orthorhombic WSrON2 in Pna21; rev-vdW-DF2; mean atomic volume: 13.0 A^3/atom
tetragonal HgMg2As2 in I41/acd; DFT-r2SCAN; mean atomic volume: 24.7 A^3/atom
orthorhombic TiLaO3; r²SCAN+U; mean atomic volume: 12.6 A^3/atom; vs expt.: volume = 12.52 Å³/atom (diffraction)
monoclinic Li6C3Cl2 in P21/c; DFT-HSE06; mean atomic volume: 12.9 A^3/atom
cubic AcAs in Fm-3m; DFT-HSE06; mean atomic volume: 33.2 A^3/atom
ScCr2Nb3O12 in P2/c; DFT-r2SCAN; mean atomic volume: 10.9 A^3/atom
Bi9Te in Pmma; r²SCAN+rVV10; mean atomic volume: 34.6 A^3/atom
monoclinic BiPb2In8 in C2/m; DFT-r2SCAN; mean atomic volume: 28.1 A^3/atom
La5Mo2O12 in C2; r²SCAN+U; mean atomic volume: 15.5 A^3/atom
NaSr2Nb5O10 in Pmc21; DFT-r2SCAN; mean atomic volume: 12.9 A^3/atom
monoclinic In4Ag2Se7 in C2; r²SCAN+rVV10; mean atomic volume: 28.1 A^3/atom
tetragonal BeP2 in I41/amd; r²SCAN+rVV10; mean atomic volume: 15.6 A^3/atom